| Formula | Symmetry | System | Method | Remark | Result | measured |
|---|---|---|---|---|---|---|
| La4Pt3Au | Pmm2 | Au_Pt^{×} center (site 3 of 3), 32-atom cell | hybrid DFT (HSE06) | - | density of states within about 0.4 eV of the Fermi energy 0.655 states/eV per atom | - |
| Sc3Se | I-4 | - | hybrid DFT (HSE06) | - | density of states within about 0.4 eV of the Fermi energy 0.820 states/eV per atom | - |
| YbPt2 | Fd-3m | - | DFT (PBEsol) | - | density of states within about 0.4 eV of the Fermi energy 4.399 states/eV per atom | - |
| Pt5Ag6 | C2/m | - | r2SCAN+SOC | - | density of states within about 0.4 eV of the Fermi energy 0.493 states/eV per atom | - |
| Ba2MgBiO6 | Fm-3m | Cd_Mg center, 1 in 4 | DFT (r2SCAN) | - | density of states within about 0.4 eV of the Fermi energy 0.731 states/eV per atom | - |
| RbMnAs | P4/nmm | Mn_As^{×} center, 24-atom cell | DFT (r2SCAN) | doubtful: this method may have relaxed the cell to another structure than the given one | density of states within about 0.4 eV of the Fermi energy 0.407 states/eV per atom; DOS spin polarization near EF -3.98 %; total spin magnetic moment of the cell 3.852 Bohr magnetons; largest on-site spin moment 3.794 Bohr magnetons | - |
| Ge2Se3 | R-3m | - | SCAN | - | density of states within about 0.4 eV of the Fermi energy 0.425 states/eV per atom | - |
| Ti2InS | R3m | - | MS0 | - | density of states within about 0.4 eV of the Fermi energy 0.707 states/eV per atom | - |
| iron hemiboride (Fe2B) | I4/mcm | - | v2-sregTM | - | density of states within about 0.4 eV of the Fermi energy 0.665 states/eV per atom; DOS spin polarization near EF -17.15 %; largest on-site spin moment 1.984 Bohr magnetons | ordered moment 1.9 μB (tetragonal CuAl2-type, for Fe) |
| Si5C3 | P3m1 | - | HISS | - | density of states within about 0.4 eV of the Fermi energy 0.145 states/eV per atom | - |
| Ir3PtGa4 | P4/mmm | neutral Ga-on-Ir antisite (next to 8 Ga, 5 Ir and 1 Pt), 32-atom cell | DFT (r2SCAN) | - | density of states within about 0.4 eV of the Fermi energy 0.270 states/eV per atom | - |
| Ti3In2Se6 | C2/m | W_Ti center (site 2 of 2), 1 in 9 | DFT-LDA | - | density of states within about 0.4 eV of the Fermi energy 0.473 states/eV per atom | - |
| Pd15CuIn4 | P4/mmm | - | r2SCAN+D3(BJ)-ATM | - | density of states within about 0.4 eV of the Fermi energy 0.742 states/eV per atom | - |
| hexagonal zirconium(II) oxide | P-62m | Ag_Zr center (6-fold site), 1 in 18 | r2SCAN+rVV10 | - | density of states within about 0.4 eV of the Fermi energy 0.246 states/eV per atom | - |
| NiGaSi2O6 | R3 | - | DFT (PBEsol) | - | density of states within about 0.4 eV of the Fermi energy 0.298 states/eV per atom; DOS spin polarization near EF -88.51 %; largest on-site spin moment 1.040 Bohr magnetons | - |
| Cs2NaVCl6 | Fm-3m | Te_Cl center, 8.33% Te | DFT (r2SCAN) | - | density of states within about 0.4 eV of the Fermi energy 0.103 states/eV per atom; DOS spin polarization near EF 99.38 %; total spin magnetic moment of the cell 3 Bohr magnetons; largest on-site spin moment 1.823 Bohr magnetons | - |
| delta-Pd2Al3 | P-3m1 | Hf substituting for Al (6-fold site), 1 in 27 | MS-PBEl | - | density of states within about 0.4 eV of the Fermi energy 0.241 states/eV per atom | - |
| Y6SbP2S3 | C2/m | - | DFT (PBEsol) | - | density of states within about 0.4 eV of the Fermi energy 0.304 states/eV per atom; G_Hill 55.51 GPa; Hill-averaged Young's modulus 137.7 GPa; ν_VRH 0.240 | - |
| CaRuBi2O8 | P2/m | - | rVV10 | - | density of states within about 0.4 eV of the Fermi energy 0.460 states/eV per atom | - |
| L12 Fe3Ga | Pm-3m | Cr substituting for Ga, 1 in 8 | AM05 | doubtful | density of states within about 0.4 eV of the Fermi energy 0.757 states/eV per atom; DOS spin polarization near EF -40.71 %; total spin magnetic moment of the cell 52.53 Bohr magnetons; largest on-site spin moment 2.559 Bohr magnetons | - |
| CsNaCd2Sb2 | P-3m1 | - | DFT-LDA | - | density of states within about 0.4 eV of the Fermi energy 0.154 states/eV per atom | - |
| Cd4SnS4Se | R3m | - | TM | - | density of states within about 0.4 eV of the Fermi energy 0.081 states/eV per atom | - |
| SrZn3Ga | I4mm | Ge substituting for Ga, 1 in 5 | hybrid DFT (HSE06) | - | density of states within about 0.4 eV of the Fermi energy 0.354 states/eV per atom | - |
| TaAl | P63/mmc | neutral Ta vacancy, 36-atom cell | DFT (r2SCAN) | - | density of states within about 0.4 eV of the Fermi energy 0.541 states/eV per atom | - |
| LaPd2O4 | I41/a | neutral O interstitial, 28-atom cell | hybrid DFT (HSE06) | - | density of states within about 0.4 eV of the Fermi energy 0.222 states/eV per atom | - |
| BaSr3Pd | Pm-3m | Cs substituting for Ba, 1 in 8 | MS0 | - | density of states within about 0.4 eV of the Fermi energy 0.823 states/eV per atom | - |
| L12 TiPt3 | - | Ta_Ti center, 1 in 8 | DFT (r2SCAN) | - | density of states within about 0.4 eV of the Fermi energy 0.822 states/eV per atom | - |
| Pt2PdF9 | P321 | V_F^{×} center (next to 2 Pt), 36-atom cell | DFT (PBEsol) | doubtful: a missing or small moment may come from starting with too little spin, or none | density of states within about 0.4 eV of the Fermi energy 0.445 states/eV per atom | - |
| Mo6SnPb | Pm-3 | - | DFT (r2SCAN) | - | density of states within about 0.4 eV of the Fermi energy 0.577 states/eV per atom; alloy formation enthalpy from the Pm-3n parent compounds Mo3Sn and Mo3Pb 1.170 meV per atom | - |
| Ni2CuTe4S2 | Cm | - | rVV10 | - | density of states within about 0.4 eV of the Fermi energy 0.622 states/eV per atom | - |
| Co3NiSi8 | P4/mmm | Bi substituting for Si (next to 2 Co and 2 Ni), 1 in 32 | DFT (r2SCAN) | - | density of states within about 0.4 eV of the Fermi energy 0.253 states/eV per atom | - |
| Ni4Cu4Zn | I4/mmm | Pd_Cu center, 1 in 12 | DFT (r2SCAN) | - | density of states within about 0.4 eV of the Fermi energy 1.005 states/eV per atom | - |